We ran DFT-LDA on the (10-10) face of Li2ZrF6 [P-31m] (8.6 Å thin film) and found that its ionization potential is 8.9 eV.
We ran PBEsol+D3(BJ) on the (11-20) face of Ga2NAs [P3m1] (3.6 Å thin film) and found that its ionization potential is 5.2 eV.
We ran B3LYP on the (100) face of Sr2ZrTiO6 [I4/m] (5.6 Å thin film) and found that its ionization potential is 6.5 eV.
We ran GGA-PBEsol on the (11-20) surface of CdMgS2 [P3m1] (8.2 Å film) and found that its ionization potential is 6.4 eV.
When a sheet of Ga2SSe is calculated with GGA-PBEsol (remark: doubtful), the ionization potential is 6.2 eV.
When SiO2 (amorphous) is measured, the ionisation energy is 9.4 eV. When the (0001) surface of α-quartz SiO2 [P3221] (5.5 Å film) is calculated with GGA-PBE, the ionization potential is 8.3 eV.
We ran HSE06@PBE on the (001) face of Ge-III (slab thickness 7.0 Å, H-passivated) and found that its ionization potential is 5.5 eV.
When the (11-20) face of ordered Ga0.5Al0.5N [R3m] (9.4 Å thin film) is calculated with GGA-PBE, the ionization potential is 5.7 eV.
We ran PBE+D3 on a 2D form of ordered Sb2Se1.5Te1.5 [C2/m] (2L) and found that its ionization potential is 4.8 eV.
Measurements on MoS2 (2H monolayer, P63/mmc) find an ionisation energy of 6.02 eV (monolayer, UPS). When a sheet of 3R-MoS2 [R3m] (3 layers) is calculated with PBE+D3(BJ) (remark: doubtful), the ionization potential is 5.3 eV.
We ran GGA-PBE on the (010) face of Ga2AlAsSb2 [Imm2] (8.5 Å thin film) and found that its ionization potential is 4.6 eV.
We ran PBE+D3(BJ) on a 2D form of HfNI [R-3m] (2L) and found that its ionization potential is 5.0 eV.
We ran GGA-PBEsol on the (11-20) face of Mg3HgSTe3 [P3m1] (4.5 Å thin film) and found that its ionization potential is 5.7 eV.
We ran HSEsol on the (11-20) surface of B2NP [R3m] (8.7 Å film) and found that its ionization potential is 5.3 eV.
When the (11-20) face of In2AlP2As [P3m1] (6.2 Å thin film) is calculated with DFT-LDA, the ionization potential is 5.4 eV.
We ran PBEsol+D3(BJ) on the (11-20) face of ordered Hg0.5Zn0.5S [P3m1] (7.9 Å thin film) and found that its ionization potential is 5.9 eV.
We ran rev-vdW-DF2 on a 2D form of PbBr2 [Pnma] (1 layer thick) and found that its ionization potential is 7.2 eV.
We ran PBE+D3(BJ) on a sheet of PtS2 [P-3m1] (4 layers) and found that its ionization potential is 5.3 eV.
When the (010) face of Ba2LaTaO6 [C2/m] (12.1 Å thin film) is calculated with r2SCAN meta-GGA, the ionization potential is 5.1 eV.
When TiO2 (anatase, I41/amd) is measured, the ionisation energy is 7.3 eV (valence band maximum relative to vacuum). We ran HSE06 hybrid DFT on the (010) surface of TiO2-II [Pbcn] (11.0 Å film) and found that its ionization potential is 8.1 eV.
We ran optB88-vdW on the (010) surface of Ta2O5 [Cmmm] (19.7 Å film) and found that its ionization potential is 5.9 eV.
When the (11-20) face of SiC2 [P-3m1] (4.4 Å thin film) is calculated with HSE06@PBE (remark: doubtful: the step to a band edge, which was taken from another method's bands, may not hold here), the ionization potential is 5.2 eV.
We ran B3LYP on the (11-20) surface of In3P2As [P3m1] (4.3 Å film) and found that its ionization potential is 5.8 eV.
We ran optB88-vdW on a 2D form of 3R-MoSe2 [R3m] (5L) (remark: doubtful) and found that its ionization potential is 5.2 eV.
When a 2D form of As [Cmce] (2L) is calculated with DFT-LDA, the ionization potential is 4.4 eV.
When the (001) surface of GeSiO4 [P21/c] (7.0 Å film) is calculated with PBEsol+D3, the ionization potential is 7.1 eV.
When a 2D form of 1T-SnSe2 (3L) is calculated with DFT-LDA, the ionization potential is 5.9 eV.
Experiment gives Bi2Te3 (R-3m) an ionisation energy of 5.3 eV (photoemission threshold). We ran GGA-PBEsol on a 2D form of rhombohedral Bi2Te3 (2L) and found that its ionization potential is 5.2 eV.
We ran GGA-PBE on the (010) face of TiSnO4 [Cmmm] (13.3 Å thin film) and found that its ionization potential is 7.3 eV.
When a sheet of ZrSnS4 [P2/m] (1 layer) is calculated with DFT-LDA, the ionization potential is 6.7 eV.
We ran r2SCAN meta-GGA on the (11-20) face of ordered Mg0.75Zn0.25O [R-3m] (7.5 Å thin film) and found that its ionization potential is 4.8 eV.
Experiment gives GaN (P63mc) an ionisation energy of 7.5 eV (p-type; sum of electron affinity and band gap). We ran PBE0@PBE on the (11-20) face of GaN (14.3 Å thin film) and found that its ionization potential is 7.1 eV.